First-principles data

formula & symmetry & case & theory & remark & result & measured \\
\hline
SrS3 & Aea2 & - & PET-OMAD-S (machine-learned potential) & - & ΔH$_{f}$ -1.08 eV atom⁻¹ & - \\
MgZn3Se4 & Pm & - & WC & - & reciprocal of the direction-averaged inverse hole effective mass 0.305 m₀ & - \\
NbIrTiAl & F$\bar{4}$3m, no. 216 & - & LDA & not the ground state; doubtful & min. optical phonon freq. at Γ (imag. as negative) 144.6 1/cm & - \\
YRh2NiB & P4/mmm & +2% uniaxial strain along [100], other dimensions held & HSE06 & - & computed bandgap energy 0.00 eV & - \\
MnGa$_{2}$Al$_{6}$ & P$\bar{6}$2m, no. 189 & - & r2SCAN-L & - & ΔH$_{f}$ -0.04 eV atom⁻¹ & - \\
2H-SnS2 & P-3m1 & +1.2% shear strain between [0001] and [11-20] & PBEsol on HSE06 bands + SOC & - & μ$_{n}$ (directional avg., T = 300 K) 54.23 cm²/(V s) & unstrained SnS2 (P-3m1): electron mobility 51.5 cm²/(V s) (295 K, Hall mobility, highest value in a review's table) \\
Rb$_{2}$LaBiSe$_{4}$ & P2/m, no. 10 & - & r²SCAN & - & ΔH$_{f}$ -1.50 eV atom⁻¹ & - \\
AgIrS$_{2}$ & R3m, no. 160 & - & GW (G0W0 from r2SCAN) & - & computed smallest valence-to-conduction band gap at the same k-point 0.922 eV & - \\
Ga$_{3}$Al$_{3}$Te$_{2}$SeS$_{3}$ & P31m, no. 157 & - & rVV10 & - & compression modulus 30 GPa & - \\
In3GaN2Sb2 & C2/m & - & HSE06 & - & computed bandgap energy 0.00 eV & - \\
SrAgSi & P63/mmc & - & PET-MAD-S 1.6 (machine-learned potential) & - & arithmetic mean of the Voigt and Reuss shear moduli 28.69 GPa; aggregate Young's modulus Y (VRH) 73.40 GPa; elastic stiffness constant C$_{11}$ 107.0 GPa; elastic stiffness constant C$_{12}$ 56.47 GPa; elastic stiffness constant C$_{13}$ 31.62 GPa; elastic stiffness constant C$_{33}$ 68.19 GPa & - \\
MgBe$_{3}$Te$_{4}$ & P$\bar{4}$3m, no. 215 & - & PBEsol & - & highest zone-center phonon frequency of the computed cell 482.4 1/cm; ΔE$_{mix}$ vs. F$\bar{4}$3m BeTe and F$\bar{4}$3m MgTe 68.11 meV per atom & - \\
Al$_{3}$PAs$_{2}$ & I$\bar{4}$m2, no. 119 & at 2 GPa & HSE06 & - & computed smallest valence-to-conduction band gap at the same k-point 2.515 eV & - \\
HgZn4SSe4 & R3m & - & Stillinger-Weber (force field) & without LO-TO splitting & maximum zone-center phonon frequency (no LO-TO splitting) 431 1/cm & - \\
BaZnBO$_{3}$F & P$\bar{6}$, no. 174 & - & r²SCAN & - & min. optical phonon freq. at Γ (imag. as negative) 119.0 1/cm; direction-averaged optical dielectric constant 2.900; mean long-wavelength refractive index 1.703; double refraction (n$_{e}$ − n$_{o}$) -0.045 & - \\
NiGe & P4/nmm & on the lattice of NiSi & HSE06 & - & computed bandgap energy 0.00 eV & - \\